{"compound": "HfTiO4 (hafnium titanate)", "space_group": "P2/c, no. 13", "method": "PBE", "density [g/cm³]": 6.215, "mean distance to the nearest neighbour [Å]": 1.962, "lattice constant a [Å]": 5.502, "lattice constant b [Å]": 5.512, "lattice constant c [Å]": 5.799, "β of the conventional cell [°]": 118.1, "expt.": "HfTiO4 (Pbcn): density 7.21 g/cm³"}
{"compound": "β-Ge3N4", "space_group": "P63/m", "method": "PBEsol", "density [g/cm³]": 5.246, "mean distance to the nearest neighbour [Å]": 1.837, "lattice constant a [Å]": 8.057, "lattice constant c [Å]": 3.085, "mean distance from Ge to its 4 nearest neighbours [Å]": 1.841, "expt.": "a = 8.032 Å (powder diffraction); Ge3N4 (phase not stated): density 5.25 g/cm³ (300 K)"}
{"compound": "HfV2TiO8", "space_group": "Pmmm, no. 47", "method": "PBEsol", "density [g/cm³]": 5.968, "mean distance to the nearest neighbour [Å]": 1.938, "lattice constant a [Å]": 2.964, "lattice constant b [Å]": 6.539, "lattice constant c [Å]": 6.549, "mean distance from V to its 6 nearest neighbours [Å]": 1.950}
{"compound": "Zn3SiGe2N6", "space_group": "C2/m, no. 12", "method": "PBEsol", "density [g/cm³]": 6.821, "mean distance to the nearest neighbour [Å]": 2.009, "lattice constant a [Å]": 5.048, "lattice constant b [Å]": 8.745, "lattice constant c [Å]": 5.276, "β of the conventional cell [°]": 108.5}
{"compound": "Cu12AlZnBi2", "space_group": "P-6m2, no. 187", "method": "PBEsol", "density [g/cm³]": 9.649, "mean distance to the nearest neighbour [Å]": 2.555, "lattice constant a [Å]": 5.492, "lattice constant c [Å]": 8.385, "mean distance from Al to its 12 nearest neighbours [Å]": 2.686, "mean distance from Zn to its 12 nearest neighbours [Å]": 2.688}
{"compound": "TaNb2N5", "space_group": "Cmc21, no. 36", "method": "PBEsol", "density [g/cm³]": 7.167, "mean distance to the nearest neighbour [Å]": 1.991, "lattice constant a [Å]": 3.873, "lattice constant b [Å]": 10.22, "lattice constant c [Å]": 10.23, "mean distance from Ta to its 6 nearest neighbours [Å]": 2.079}
{"compound": "Tl6TaNbSe8", "space_group": "P-43m, no. 215", "method": "PBE", "density [g/cm³]": 6.776, "mean distance to the nearest neighbour [Å]": 2.745, "lattice constant a [Å]": 8.054, "mean distance from Nb to its 4 nearest neighbours [Å]": 2.419, "mean distance from Ta to its 4 nearest neighbours [Å]": 2.417}
{"compound": "CoPd2Ni", "space_group": "Cmmm, no. 65", "method": "PBEsol", "density [g/cm³]": 10.86, "mean distance to the nearest neighbour [Å]": 2.593, "lattice constant a [Å]": 5.295, "lattice constant b [Å]": 14.43, "lattice constant c [Å]": 2.646, "mean distance from Pd to its 12 nearest neighbours [Å]": 2.615}
{"compound": "Ag4Pb2HfSnSe8", "space_group": "C2, no. 5", "method": "PBE", "density [g/cm³]": 5.926, "mean distance to the nearest neighbour [Å]": 2.647, "lattice constant a [Å]": 8.822, "lattice constant b [Å]": 12.78, "lattice constant c [Å]": 8.823, "β of the conventional cell [°]": 90.02}
{"compound": "W3MoS5TeSe2", "space_group": "Pm", "method": "rev-vdW-DF2", "density [g/cm³]": 7.664, "mean distance to the nearest neighbour [Å]": 2.460, "lattice constant a [Å]": 5.596, "lattice constant b [Å]": 3.244, "lattice constant c [Å]": 13.05, "β of the conventional cell [°]": 90.98}
{"compound": "Sc2SnGeSb2Te8", "space_group": "C222, no. 21", "method": "PBEsol", "density [g/cm³]": 6.043, "mean distance to the nearest neighbour [Å]": 2.907, "lattice constant a [Å]": 8.452, "lattice constant b [Å]": 11.87, "lattice constant c [Å]": 8.470, "mean distance from Ge to its 6 nearest neighbours [Å]": 2.956}
{"compound": "KNa5Au2O2", "space_group": "I4/mmm", "method": "PBEsol", "density [g/cm³]": 4.749, "mean distance to the nearest neighbour [Å]": 2.503, "lattice constant a [Å]": 6.449, "lattice constant c [Å]": 9.753, "mean distance from K to its 2 nearest neighbours [Å]": 2.584, "mean distance from Na to its 2 nearest neighbours [Å]": 2.286}
{"compound": "B4PN3", "space_group": "P-43m, no. 215", "method": "PBE", "density [g/cm³]": 3.262, "mean distance to the nearest neighbour [Å]": 1.670, "lattice constant a [Å]": 3.897, "mean distance from N to its 4 nearest neighbours [Å]": 1.648, "mean distance from P to its 4 nearest neighbours [Å]": 1.818}
{"compound": "ReW2MoTe8", "space_group": "Pm", "method": "PBE+D3(BJ)", "density [g/cm³]": 9.398, "mean distance to the nearest neighbour [Å]": 2.721, "lattice constant a [Å]": 6.278, "lattice constant b [Å]": 3.450, "lattice constant c [Å]": 13.67, "β of the conventional cell [°]": 94.27}
{"compound": "GaScO3", "space_group": "Cm", "method": "PBEsol", "density [g/cm³]": 4.849, "mean distance to the nearest neighbour [Å]": 1.942, "lattice constant a [Å]": 11.76, "lattice constant b [Å]": 3.087, "lattice constant c [Å]": 6.408, "β of the conventional cell [°]": 106.7}
{"compound": "MnWCoNi", "space_group": "Fmmm, no. 69", "method": "LDA", "density [g/cm³]": 13.14, "mean distance to the nearest neighbour [Å]": 2.415, "lattice constant a [Å]": 4.948, "lattice constant b [Å]": 7.345, "lattice constant c [Å]": 9.914, "mean distance from Mn to its 12 nearest neighbours [Å]": 2.500}
{"compound": "SbI3Cl5F3", "space_group": "P1", "method": "PBE+D3(BJ)", "density [g/cm³]": 3.404, "mean distance to the nearest neighbour [Å]": 2.247, "lattice constant a [Å]": 6.926, "lattice constant c [Å]": 7.619, "mean distance from Cl to its nearest neighbour [Å]": 2.362, "mean distance from F to its nearest neighbour [Å]": 1.997}
{"compound": "Na3TaNb2O9", "space_group": "Amm2, no. 38", "method": "r2SCAN", "density [g/cm³]": 5.177, "mean distance to the nearest neighbour [Å]": 2.021, "lattice constant a [Å]": 3.923, "lattice constant b [Å]": 16.79, "lattice constant c [Å]": 5.647, "mean distance from Na to its 12 nearest neighbours [Å]": 2.810}
{"compound": "KNa2Au3Sb2", "space_group": "R3m, no. 160", "method": "PBE", "density [g/cm³]": 6.611, "mean distance to the nearest neighbour [Å]": 2.964, "lattice constant a [Å]": 6.045, "lattice constant c [Å]": 21.90, "mean distance from K to its 14 nearest neighbours [Å]": 3.703, "mean distance from Na to its 14 nearest neighbours [Å]": 3.657}
{"compound": "Al2WMo3", "space_group": "P2/m, no. 10", "method": "PBEsol", "density [g/cm³]": 9.593, "mean distance to the nearest neighbour [Å]": 2.679, "lattice constant a [Å]": 2.705, "lattice constant b [Å]": 4.343, "lattice constant c [Å]": 7.750, "β of the conventional cell [°]": 91.94}
{"compound": "TaMo2SnSe3S5", "space_group": "P3m1, no. 156", "method": "PBE+D3(BJ)", "density [g/cm³]": 6.252, "mean distance to the nearest neighbour [Å]": 2.503, "lattice constant a [Å]": 3.318, "lattice constant c [Å]": 24.75, "mean distance from S to its 3 nearest neighbours [Å]": 2.459, "mean distance from Se to its 3 nearest neighbours [Å]": 2.628}
{"compound": "MgZnGeO4", "space_group": "Imma, no. 74", "method": "PBEsol", "density [g/cm³]": 5.071, "mean distance to the nearest neighbour [Å]": 1.937, "lattice constant a [Å]": 5.876, "lattice constant b [Å]": 5.894, "lattice constant c [Å]": 8.560, "mean distance from Mg to its 4 nearest neighbours [Å]": 1.988}
{"compound": "Ca10ZnCdO12", "space_group": "C2/m", "method": "r2SCAN", "density [g/cm³]": 3.960, "mean distance to the nearest neighbour [Å]": 2.345, "lattice constant a [Å]": 11.67, "lattice constant b [Å]": 6.741, "lattice constant c [Å]": 10.05, "β of the conventional cell [°]": 125.1}
{"compound": "ZnBi2O6", "space_group": "Pmn21, no. 31", "method": "PBEsol", "density [g/cm³]": 8.006, "mean distance to the nearest neighbour [Å]": 2.081, "lattice constant a [Å]": 7.862, "lattice constant b [Å]": 5.745, "lattice constant c [Å]": 5.321, "mean distance from Zn to its 6 nearest neighbours [Å]": 2.123}
{"compound": "Zr3ScB2C4", "space_group": "Amm2, no. 38", "method": "r2SCAN", "density [g/cm³]": 5.377, "mean distance to the nearest neighbour [Å]": 1.805, "lattice constant a [Å]": 4.723, "lattice constant b [Å]": 4.727, "lattice constant c [Å]": 10.74, "mean distance from Sc to its 5 nearest neighbours [Å]": 2.344}
{"compound": "NbB2", "space_group": "Cmmm", "method": "PBEsol", "density [g/cm³]": 6.971, "mean distance to the nearest neighbour [Å]": 2.000, "mean distance from Nb to its 12 nearest neighbours [Å]": 2.428, "expt.": "NbB2 (hexagonal, P6/mmm): density 6.97 g/cm³"}
{"compound": "CaCr2O4", "space_group": "Fd-3m", "method": "PBEsol", "density [g/cm³]": 4.275, "mean distance to the nearest neighbour [Å]": 2.029, "lattice constant a [Å]": 8.647, "mean distance from Ca to its 4 nearest neighbours [Å]": 2.167, "expt.": "CaCr2O4 (phase not stated): density 4.8 g/cm³ (pycnometry)"}
{"compound": "NaLiTa2O6", "space_group": "R3, no. 146", "method": "PBEsol", "density [g/cm³]": 7.149, "mean distance to the nearest neighbour [Å]": 1.992, "lattice constant a [Å]": 5.345, "lattice constant c [Å]": 13.74, "mean distance from Ta to its 6 nearest neighbours [Å]": 1.988}
{"compound": "Cs4Br3Cl", "space_group": "Im-3m, no. 229", "method": "PBEsol", "density [g/cm³]": 4.511, "mean distance to the nearest neighbour [Å]": 3.640, "lattice constant a [Å]": 8.406, "mean distance from Cl to its 8 nearest neighbours [Å]": 3.640, "mean distance from Br to its 8 nearest neighbours [Å]": 3.640}
{"compound": "In4SbP3", "space_group": "P-43m, no. 215", "method": "LDA", "density [g/cm³]": 5.204, "mean distance to the nearest neighbour [Å]": 2.576, "lattice constant a [Å]": 5.991, "mean distance from P to its 4 nearest neighbours [Å]": 2.555, "mean distance from Sb to its 4 nearest neighbours [Å]": 2.719}
{"compound": "Cd2In3GaS8", "space_group": "C2", "method": "r2SCAN", "density [g/cm³]": 4.208, "mean distance to the nearest neighbour [Å]": 2.397, "lattice constant a [Å]": 7.936, "lattice constant b [Å]": 11.29, "lattice constant c [Å]": 7.888, "β of the conventional cell [°]": 90.06}
{"compound": "Cs2SrPbF6", "space_group": "Fm-3m", "method": "PBE", "density [g/cm³]": 4.865, "mean distance to the nearest neighbour [Å]": 2.621, "lattice constant a [Å]": 9.730, "mean distance from Sr to its 6 nearest neighbours [Å]": 2.411, "mean distance from Pb to its 6 nearest neighbours [Å]": 2.454}